Relaxed structures from a DFT study of 3C-SiC (F-43m) with Ti on 6.25% of the C sites (3.0×10²¹ cm⁻³); periodic array of neutral dopants, at the undoped r2SCAN lattice

They can include metastable forms, forms that only their symmetry keeps from distorting, and reference structures, such as a clean host or a free molecule. Many lattices were held, and may come from another functional.

A doped cell (TiSi16C15), relaxed in r2SCAN on the undoped crystal's lattice:
{"group": "R3m", "cell": {"a": 12.323, "c": 7.546}, "sites": [["C", "9b", 0.0843, 0.1685, 0.665], ["C", "9b", 0.1647, 0.0823, 0.3289], ["C", "9b", 0.167, 0.3341, 0.3334], ["C", "18c", 0.0757, 0.4071, 0.671], ["Si", "3a", 0, 0, 0.2142], ["Si", "9b", 0.1026, 0.2052, 0.9179], ["Si", "9b", 0.1668, 0.3336, 0.584], ["Si", "9b", 0.1681, 0.084, 0.5776], ["Si", "18c", 0.0028, 0.2497, 0.2519], ["Ti", "3a", 0, 0, 0.855]]}
